First-principles data

Formula  Symmetry  Method  Cell volume per atom [A^3/atom]  measured
Cu₄Zn₂SnGeSe₈  #5  DFT (PBEsol)  22.1  -
HfZrTi6Mn4  I4/mmm  HISS  15.4  -
Al₃In₃PAs₅  #1  PET-OMAD-S+D3(BJ) (machine-learned potential)  24.2  -
Rh₃Ni₅  #65  DFT (PBEsol)  11.6  -
MnNi₆Ga  #123  DFT (r2SCAN)  11.1  -
CsK₃Hf₄Te₈  #160  hybrid DFT (HSE06)  31.8  -
TaPtSi  #62  DFT (r2SCAN)  15.1  -
ZrCrB  #129  DFT (r2SCAN)  12.9  -
La₂PtPdAsP  #8  DFT (r2SCAN)  21.8  -
Cs₂KAu₃C₆  #12  DFT (r2SCAN)  27.8  -
Pt₂In₃  #164  DFT (r2SCAN)  20.2  -
monoclinic GaTe  #12  MACE-MPA-0+D3(BJ) (machine-learned potential)  29.3  volume 29.94 Å³/atom (diffraction)
Sc₃As₂  #62  MACE-MPA-0 (machine-learned potential)  20.4  volume 20.49 Å³/atom (diffraction)
Cu₅Sn  #65  PET-OMat-S (machine-learned potential)  13.6  -
MgBeSi₂As₂P₂  #5  SCAN  19.8  -
Na₂ZrSe₃  #12  DFT (PBEsol)  23.4  volume 23.81 Å³/atom (diffraction)
TiCoAl  #63  DFT (PBEsol)  13.3  -
TaRu₅  #189  DFT (PBEsol)  14.0  -
Nb₅Se₂  #139  HSE06+D3(BJ)  17.2  -
Zr₃InC  #12  r2SCAN+SOC  19.3  -
Mg₄Pt₂PdAu  #166  PET-OMat-S (machine-learned potential)  16.4  -
Ta₅Mo₂  #12  DFT (r2SCAN)  17.3  -
Mg₂ZnHgSe₂Te₂  #38  MACE-MPA-0 (machine-learned potential)  30.5  -
Li₃PSe₄  #121  DFT (PBEsol)  22.5  -
NbMo₃  #166  PET-MAD-S 1.6 (machine-learned potential)  16.2  -
Ba₂Ti₂O₅  #123  MACE-MPA-0 (machine-learned potential)  15.0  -
Pb₂SnS₂Te  #164  DFT (PBEsol)  27.3  -
GaAl₄As₃Sb₂  #119  DFT (PBEsol)  25.2  -
Heusler Ni₂MnSn  -  MACE-MPA-0 (machine-learned potential)  14.0  volume 13.85 Å³/atom (diffraction)
NbMoSe₂Te₂  #8  r2SCAN+D3(BJ)  23.3  -
L12 Pd3Sn  Pm-3m  DFT (PBEsol)  15.7  volume 15.61 Å³/atom (diffraction)
Ti₄AlC₂S  #187  DFT (PBEsol)  12.9  -